First-principles data

Q: What does rev-vdW-DF2 give for a nanosheet of WMo2S6 (+3% biaxial strain in its plane)?
A: The direction-averaged hole mass m_h (harmonic mean) is 1.925 m_e.

Q: What does PBEsol+DMFT give for monoclinic CrAsS4 (C2/m) (started as C2/m (form 1))?
A: The largest long-lived d-shell local moment in the paramagnetic state is 3.071 μ_B and the max. instantaneous d moment is 3.290 μ_B.

Q: What does SCAN give for trigonal diiron nitride (P-3m1)?
A: The magnetic moment is 1.57 μB/atom.
Measurements on Fe2N (ζ, Pbcn) find a saturation moment per atom of 0.033 μB (0 K).

Q: What does SOGGA give for tetragonal RhCo3Al4 (P4/mmm) (+2.25% uniaxial strain along [001])?
A: The E(ε) − E(0) is 4.224 meV per atom and the axial stress under uniaxial loading (tensile positive) is 4.675 GPa.

Q: What does DFT-PBEsol give for KUCuSe3 (Cmcm)?
A: The DOS near E_F (about ±0.4 eV) is 0.990 states/eV per atom, the spin polarisation near the Fermi level is 98.35 % and the largest local magnetic moment (spin contribution) is 2.039 μ_B.

Task: estimate the HSEsol result for tetragonal Ti3MoRu3Co (P4mm) (+3% biaxial strain in the (100) plane) (remark: doubtful).
Answer: cell volume per atom 14.4 Å^3/atom

Task: estimate the DFT-PBEsol result for hexagonal HfV6P4 (P-6m2).
Answer: K_0 210 GPa

Task: estimate the BLYP result for cubic Rb2CsRhF6 (Fm-3m).
Answer: calculated minimum vertical band gap 2.369 eV

Q: What does HSE06+D3 give for monoclinic monofluorosilane (P2_1/c)?
A: The shortest H–X distance (X in the first shell) is 1.472 Å and the longest H bond length in the first coordination shell is 1.476 Å.

Q: What does DFT-r2SCAN give for Pb7SnSe8 (Fm-3m) (+0.5% biaxial strain in the (001) plane)?
A: The cell volume per atom is 29.5 Å^3/atom.

Task: estimate the DFT (LDA) result for tetragonal Li2MnGeSe4 (I-42m).
Answer: largest local magnetic moment (spin contribution) 4.147 μ_B

Task: estimate the DFT-PBEsol result for ZnLuAlSe4 (I-4).
Answer: mean nearest-neighbour (NN) spacing 2.443 Å and Se-site bond length averaged over the 3 nearest neighbours 2.508 Å

Q: What does DFT-PBEsol give for NaGaAs (C2/m)?
A: The E_f is -0.35 eV/atom.

Q: What does DFT-PBEsol give for rhombohedral Na4HgP2 (R-3m) (-1.5% uniaxial strain along [0001])?
A: The length of lattice vector a is 4.985 Å, the c is 25.01 Å, the theoretical density is 3.281 g/cm³, the mean nearest-neighbour (NN) spacing is 2.667 Å, the shortest Hg–X distance (X in the first shell) is 2.373 Å and the longest Hg bond length in the first coordination shell is 2.373 Å.
In the lab, unstrained Na4HgP2 (R-3m) shows a = 5.008 Å (single crystal, single-crystal X-ray diffraction).

Q: What does DFT (LDA) give for cubic Cr4SnS8 (F-43m) (spins up-up-down-down)?
A: The calculated E_g is 0.00 eV.

Task: estimate the DFT-r2SCAN result for orthorhombic Mg2Co2Ga (Immm) (on the lattice of Mg2Pd2Ga).
Answer: magnetic moment 0.56 μB/atom

Q: What does PET-MAD-S 1.6 (machine-learned potential) give for tetragonal Co4Ru5 (I4/mmm) (+2% uniaxial strain along [110])?
A: The E(ε) − E(0) is 4.324 meV per atom and the axial stress under uniaxial loading (tensile positive) is 5.832 GPa.

Q: What does evGW0@PBEsol give for double perovskite La2ZnPtO6?
A: The calculated E_g is 3.38 eV.

Q: What does DFT-PBEsol give for cubic VAl12 (Im-3)?
A: The length of lattice vector a is 7.520 Å, the theoretical density is 2.927 g/cm³ and the mean nearest-neighbour (NN) spacing is 2.687 Å.

Task: estimate the DFT-PBEsol result for Sc6AsN5 (P31m).
Answer: E_f -1.63 eV/atom

Task: estimate the DFT-r2SCAN result for trigonal Ga2InPAs2 (P3m1).
Answer: cell volume per atom 23.7 Å^3/atom

Task: estimate the MACE-MPA-0 (machine-learned potential) result for cubic niobium-three-tin (+1% biaxial strain in the (001) plane).
Answer: E(ε) − E(0) 2.972 meV per atom and direction-averaged in-plane stress σ_ip (positive for tension) 2.517 GPa

Q: What does DFT-PBEsol give for tetragonal TiPt2Al (P4/mmm) (remark: doubtful: differences from other cells or methods may come from unequal k-meshes, smearings or other settings)?
A: The arithmetic mean of the Voigt and Reuss shear moduli is 80.30 GPa, the Hill-averaged Young's modulus is 213.8 GPa, the elastic tensor component C11 is 298.3 GPa, the elastic tensor component C12 is 142.1 GPa, the elastic tensor component C13 is 185.5 GPa and the elastic tensor component C33 is 284.3 GPa.

Task: estimate the LAK result for rhombohedral CrFeCo4Al2 (R-3m).
Answer: DOS near E_F (about ±0.2 eV) 0.576 states/eV per atom, spin polarisation near the Fermi level -3.82 % and largest local magnetic moment (spin contribution) 2.953 μ_B